SrHfO3 (Cmcm) (-1% uniaxial strain along [100]) was studied in PBE, where its strain energy equals 1.264 meV/atom and its uniaxial stress σ (positive in tension) equals -2.714 GPa. Within PBE, O8 Sc1 Ta2 Y1 (P2, no. 3) (remark: doubtful: it includes the strain energy of another functional's geometry) is found to have a ΔHf of -3.2 eV/atom. Within PBEsol, a two-dimensional structure of Ca1 I6 Mg2 is found to have an E_vac − E_VBM of 6.4 eV. Within PBE, B8 Cr1 Mo1 (C2/m, no. 12) (+3% biaxial strain in (010), no Poisson relaxation) is found to have a mean density of states in a window of roughly ±0.2 eV centred on EF of 0.097 states/eV per atom. gamma-P3N5 (Imm2, no. 44) was studied in PBEsol (remark: without LO-TO splitting), where its highest phonon wavenumber at q = 0 (without LO–TO splitting) equals 1164 cm-1. Within PBEsol, Mg4HfSiO8 (F-43m) is found to have a lowest optical-branch frequency at the BZ center (negative for an imaginary mode) of 148.0 cm-1, a mean high-frequency relative permittivity of 3.399, a n∞ (orientational average) of 1.844 and an optical anisotropy Δn (ne − no) of 0.000. ferroelectric orthorhombic ZrO2 (8 GPa) was studied in PET-OMAD-S (machine-learned potential), where its average volume per atom equals 11 Å^3/atom. In the lab, ZrO2 (Pca21) at ambient pressure shows a volume of 11.28 Å³/atom (diffraction). Br2 Cl1 Cs1 Pb1 (P4/mmm, no. 123) (1.5 GPa) was studied in HSE06, where its calculated Eg (direct) equals 2.297 eV. In the lab, Br2 Cl1 Cs1 Pb1 (alloy, Pnma) at ambient pressure shows a band gap of 2.59 eV. C2 Cr1 Nb1 (R-3m, no. 166) was studied in SevenNet-0 (machine-learned potential), where its C44 equals 116.5 GPa, its Voigt-Reuss-Hill Poisson ratio ν_VRH equals 0.338, its isotropic aggregate VP equals 7.263 km s⁻¹, its speed of sound (shear waves, polycrystal) equals 3.594 km s⁻¹ and its Debye temperature from elastic constants equals 556.9 K. Within GLLB-SC, C6 Si5 Sn1 (C2, no. 5) (10 GPa) is found to have a harmonic mean of the directional hole effective masses of 0.601 mₑ. Hf1 O8 Ti2 V1 (Cmmm, no. 65) (ε_biax = +1.6% in the (010) plane) was studied in LDA, where its longest V–X distance (X = first-shell neighbor) equals 1.951 Å and its strain along the (010) plane normal equals -0.541 %. Within PBE+U, Cs1 F6 Fe1 Mg1 (Imma, no. 74) is found to have a magnetic moment of 0.0 μB per atom. Within r2SCAN+D3(BJ), Lu2 O7 Si2 (P2_1/m, no. 11) (remark: doubtful) is found to have a harmonic mean of the directional hole effective masses of 2.371 mₑ. Within r2SCAN, B2 Fe3 O6 (Pnnm, no. 58) is found to have a maximum site-projected spin moment of 3.650 μB. Within r2SCAN, a two-dimensional structure of S4 Se2 Sn1 Ta2 is found to have a mean density of states in a window of roughly ±0.2 eV centred on EF of 0.192 states/eV per atom. Within PBE, Al3PAs2 (I-4m2) is found to have a cell length a of 4.000 Å, a lattice constant c of 16.94 Å, a density ρ of 3.208 g/cc and an average nearest-neighbor distance of 2.438 Å. Bi1 Ge1 Sb3 Sn1 Te8 (Pm, no. 6) was studied in PBEsol, where its average volume per atom equals 30 Å^3/atom. Within MACE-MPA-0 (machine-learned potential), LaCrO3 (R-3c) (+1.5% uniaxial strain along [0001]) is found to have an average volume per atom of 12 Å^3/atom. In the lab, unstrained LaCrO3 (R-3c) shows a volume of 11.79 Å³/atom (diffraction). Within r2SCAN, Fe1 O8 Ru1 Sr4 (Cmmm, no. 65) is found to have a maximum site-projected spin moment of 4.020 μB. VWO5 (I4mm) was studied in PET-OMat-S (machine-learned potential), where its average volume per atom equals 18 Å^3/atom. Within PBE, S2 Se2 Ta1 W1 (Pm, no. 6) (remark: doubtful: it includes the strain energy of another functional's geometry) is found to have a ΔHf of -0.8 eV/atom. Al1 O3 Sc1 (R3c, no. 161) (ε_biax = +0.8% in the (0001) plane) was studied in LDA, where its strain along the (0001) plane normal equals -0.655 %. C3 Hf1 Zr2 (I4/mmm, no. 139) was studied in PBE, where its mean density of states in a window of roughly ±0.2 eV centred on EF equals 0.142 states/eV per atom, its orientationally averaged unscreened plasma frequency equals 3.004 eV, its intraband plasma energy for polarisation parallel to the basal plane equals 2.977 eV, its c-axis unscreened plasma energy equals 3.058 eV, its orientation-averaged ρλ product equals 33.38 10⁻¹⁶ Ω m² and its basal-plane resistivity scaling figure of merit (ρ0λ) equals 34.13 10⁻¹⁶ Ω m². Hf1 Mo2 Si2 Zr1 (Pmc2_1, no. 26) was studied in MS2, where its mean density of states in a window of roughly ±0.4 eV centred on EF equals 0.435 states/eV per atom.